DFT results

In experiments on Nb (Im-3m), the volume is 18.56 Å³/atom (diffraction). At the PBE level, Nb (Im-3m) shows an atomic volume of 18.1 Å^3/atom.

According to PBE, PbCd5Se6 (P3m1) (+2.4% biaxial strain in the (0001) plane, other dimensions held) has a calculated band gap Eg of 0.66 eV.